Simulation summary

r²SCAN+rVV10 predicts that a sheet of CoPtSe4 in P2/m (3 layers) has an electronic DOS in a window of about ±0.2 eV centered on the Fermi energy of 0.458 states/eV per atom.

TM gives CaF2-type nickel disilicide a cell volume per atom of 12.9 A^3/atom. Experimentally, it has a volume of 13.17 Å³/atom (diffraction).